First-principles data

L10 AuCu in P4/mmm, uniaxially strained by -1% along [110]
functional: DFT (r2SCAN)
mean lateral strain ε_lat: 0.440 %

WMnFeAl in F-43m
functional: DFT (r2SCAN)
formation energy from the elements: -0.10 eV per atom

BaAuIn2Si in I4mm
functional: MS2
density of electronic states g(E) within roughly 0.2 eV on either side of the Fermi level: 0.328 states/eV per atom

Na3Sr3AsSb2 in P-62m, pressure: 6 GPa
functional: DFT (LDA)
remark: without LO-TO splitting
highest Γ-point phonon frequency: 250 cm⁻¹

K2MgGeSe4 in I-42m
functional: DFT (r2SCAN)
remark: doubtful
hole effective mass mh* harmonically averaged over directions: 1.264 m_0

Cd2Zr2Zn in I4/mmm, lattice fixed to that of Mg2Zr2Zn
functional: DFT (r2SCAN)
density of electronic states g(E) within roughly 0.2 eV on either side of the Fermi level: 0.697 states/eV per atom
Drude ħω_p (rms average over x, y and z): 4.181 eV
Drude ħω_p (ab-plane component): 4.776 eV
bare c-axis plasma frequency ωp,c: 2.608 eV
mean ρ0 × λ over crystal directions: 14.73 10⁻¹⁶ Ω m²
basal-plane ρλ: 11.11 10⁻¹⁶ Ω m²

indium sulfide bromide (InSBr) in C2/m
functional: HSE06+D3
remark: without LO-TO splitting
highest Γ-point phonon frequency: 324 cm⁻¹

AgCuAlGaTe4 in I-4
functional: SCAN
hole effective mass mh* harmonically averaged over directions: 0.135 m_0

TaTiN2 in P-62m
functional: DFT (PBEsol)
bulk elastic modulus: 319 GPa

cubic perovskite BaFeO3
functional: DFT (r2SCAN)
remark: doubtful
spin polarization around the Fermi energy: 80.16 %

Cu2InGaS4 in I-4, [110] axis strained by +1.5%, remaining dimensions unchanged
functional: DFT (LDA)
calculated direct band gap: 0.260 eV

Sc3MnIn2 in P4/mmm
functional: DFT (PBEsol)
elastic modulus C13: 70.70 GPa
elastic modulus C33: 96.72 GPa
elastic modulus C44: 63.10 GPa
maximum site-projected spin moment: 1.010 μ_B
Poisson's ratio (Voigt–Reuss–Hill average): 0.285
longitudinal sound velocity vl (polycrystalline): 4.869 km/s

ZrNiCuAl in F-43m, biaxially strained by -0.75% in the (001) plane
functional: DFT (LDA)
density of electronic states g(E) within roughly 0.2 eV on either side of the Fermi level: 0.450 states/eV per atom
average electron speed at the Fermi level: 3.772 10⁵ m/s

AlLaAg2 in R-3m
functional: DFT (PBEsol)
bulk elastic modulus: 69 GPa

MnFe in Pmmn
functional: r2SCAN-L
volume: 10.3 Å^3/atom

VFeCoGe in F-43m
functional: SevenNet-l3i5 (machine-learned potential)
remark: without LO-TO splitting
highest Γ-point phonon frequency: 202 cm⁻¹

Ta3NbPd8 in C2/m
functional: mBEEF
density of electronic states g(E) within roughly 0.4 eV on either side of the Fermi level: 0.570 states/eV per atom

TiZnAl in P-6m2
functional: MS2
volume: 15.2 Å^3/atom

MgLa4Al in P4/mmm
functional: PET-MAD-S 1.6 (machine-learned potential)
remark: doubtful: it relaxed to a cell whose proportions differ from the given one's by over 8%
wavenumber of the lowest-lying optical phonon at the Brillouin zone centre (negative if imaginary): 47.77 cm⁻¹

GaAl4N5 in Imm2
functional: HSE06+BSE
index of refraction at 589 nm (excitons included): 2.178

Hf2MoSiC4 in P3m1, +1.5% uniaxial strain along [1-100]
functional: DFT (PBEsol)
volume: 13.5 Å^3/atom

MgB2GeO6 in R-3
functional: DFT (r2SCAN)
wavenumber of the lowest-lying optical phonon at the Brillouin zone centre (negative if imaginary): 273.4 cm⁻¹
lattice thermal conductivity (κxx + κyy + κzz)/3 at 300 K: 18.69 W/m-K
κL (⊥ c, 300 K): 21.63 W/m-K
c-axis lattice thermal conductivity at 300 K: 12.80 W/m-K
average κL at 300 K (isotopically pure): 19.60 W/m-K

lanthanum scandate (LaScO3) in P21/m
functional: DFT (r2SCAN)
calculated Eg: 4.29 eV
experimental value: LaScO3 (Pnma): band gap = 6.0 eV (onset of optical conductivity)

diamond-cubic germanium
functional: DFT (r2SCAN)
Poisson's ratio (Voigt–Reuss–Hill average): 0.197
empirically estimated Vickers hardness: 8.181 GPa
longitudinal sound velocity vl (polycrystalline): 5.214 km/s
isotropic aggregate VS: 3.203 km/s
ΘD (elastic): 370.9 K
experimental value: Poisson's ratio = 0.28, Knoop hardness = 7.65 GPa, longitudinal speed of sound = 5.41 km/s, transverse speed of sound = 3.2 km/s (cubic), Debye temperature = 374 K (pure)